DFT results

1. K2YBiS4 in P2/m: DFT-r2SCAN lattice constant a 7.110 Å, lattice constant b 4.081 Å, lattice constant c 7.696 Å, density 3.937 g/cm³, mean distance to the nearest neighbour 2.887 Å, β of the conventional cell 107.7 °
2. Ru2CuNiAl4 in P4mm: DFT-r2SCAN elastic constant C33 212.6 GPa, elastic constant C44 113.9 GPa, Poisson's ratio (Hill average) 0.315, longitudinal speed of sound in a polycrystal 6.358 km/s, transverse speed of sound in a polycrystal 3.305 km/s, elastic Debye temperature 470.1 K
3. β-tellurium(IV) oxide, +1.6% uniaxial strain parallel to [001]: r2SCAN+D3(BJ) electron effective mass 0.55 electron masses
4. AmP in Fm-3m: DFT-r2SCAN volume 24.1 Å³ per atom; vs measured: volume 23.29 Å³/atom (diffraction)